DFT results

Compound  Space group  Case  expt.  Theory  Remark  Ionization potential [eV]
Hg1 N2 Ti1  #156  (11-20) surface, 6.9 Å thick  -  AM05  -  4.15
orthorhombic GeS  -  free-standing 2D crystal, 1 monolayer  GeS (orthorhombic (GeS-type, Pnma)): ionisation energy 5.7 eV (photoemission)  vdW-DF-cx  -  5.02
Mg1 O2 Pb1  #129  (100) surface, 9.6 Å thick  -  PBE  -  4.97
Al1 In1 N6 Sc4  #65  (010) surface, 20.2 Å thick  -  PBEsol  -  3.89
Bi1 Ga2 Sb1 Te6  #6  free-standing 2D crystal, 1 monolayer  -  LDA  doubtful  5.05
As1 O4 P1  #62  free-standing 2D crystal, 2-layer-thick film  -  optB88-vdW  -  8.73
ilmenite-type NaNbO₃  #148  (10-11) surface, 13.4 Å thick  -  PBE  -  6.50
SrCaSi  Pnma  (010) surface, 9.8 Å film  -  PBE  -  2.75